- monoclinic InGaBP₃ (No. 8): Hartree-Fock (remark: doubtful: the step to a band edge, which was taken from another method's bands, may not hold here) calculated widest band gap in the vicinity of the Fermi level 6.564 eV, calculated highest occupied to lowest unoccupied eigenvalue gap 6.564 eV
- orthorhombic MgZn₂S₂Te (No. 44), calcium incorporated on the magnesium sublattice, 1 in 5: hybrid DFT (HSE06) calculated widest band gap in the vicinity of the Fermi level 1.950 eV, calculated highest occupied to lowest unoccupied eigenvalue gap 1.950 eV
- rhombohedral NaBe₄As₃ (No. 166), neutral vacant arsenic site (4-fold site), 32-atom cell: rSCAN calculated widest band gap in the vicinity of the Fermi level 0.240 eV, calculated highest occupied to lowest unoccupied eigenvalue gap 0.000 eV
- triclinic Ge₆SSe₄Te (No. 1), neutral vacant germanium site (site 4 of 6), 24-atom cell: hybrid DFT (HSE06) calculated widest band gap in the vicinity of the Fermi level 0.503 eV, calculated highest occupied to lowest unoccupied eigenvalue gap 0.000 eV
- monoclinic As₂Se₃ (No. 12): GW (G0W0@r²SCAN) calculated widest band gap in the vicinity of the Fermi level 0.975 eV, calculated highest occupied to lowest unoccupied eigenvalue gap 0.975 eV; vs measured: As2Se3 (amorphous): optical gap 1.8 eV (bulk glass)
- monoclinic Zn₃Ta₂O₈ (No. 15): hybrid DFT (HSE06) calculated widest band gap in the vicinity of the Fermi level 5.407 eV, calculated highest occupied to lowest unoccupied eigenvalue gap 5.407 eV; vs measured: band gap 4.5 eV (powder, UV-Vis diffuse reflectance)
- KBiSTe (R3m), I substituting for Te, 1 in 7: hybrid DFT (HSE06) calculated widest band gap in the vicinity of the Fermi level 1.850 eV, calculated highest occupied to lowest unoccupied eigenvalue gap 0.000 eV
- monoclinic CaTiF₆ (No. 12), yttrium incorporated on the calcium sublattice, 1 in 4: WC calculated widest band gap in the vicinity of the Fermi level 4.770 eV, calculated highest occupied to lowest unoccupied eigenvalue gap 0.000 eV
- monoclinic Ag₂SnSe₂Te (No. 8), phosphorus incorporated on the tellurium sublattice, 1 in 6: hybrid DFT (HSE06) calculated widest band gap in the vicinity of the Fermi level 0.763 eV, calculated highest occupied to lowest unoccupied eigenvalue gap 0.000 eV
- NiTa2O6 (P42/mnm): DD-RSH-CAM calculated widest band gap in the vicinity of the Fermi level 5.107 eV, calculated highest occupied to lowest unoccupied eigenvalue gap 5.107 eV, largest local spin magnetic moment μ_spin 1.851 μ_B; vs measured: ordered moment 1.6 μB (for Ni, 1.5 K, neutron powder diffraction)
- orthorhombic Sr₂ZnO₃ (No. 71): hybrid DFT (HSE06) calculated widest band gap in the vicinity of the Fermi level 2.410 eV, calculated highest occupied to lowest unoccupied eigenvalue gap 2.410 eV
- tetragonal MgGeAs₂ (No. 122), cobalt incorporated on the magnesium sublattice, 1 in 8: GW (G0W0@r²SCAN) calculated widest band gap in the vicinity of the Fermi level 1.565 eV, calculated highest occupied to lowest unoccupied eigenvalue gap 1.565 eV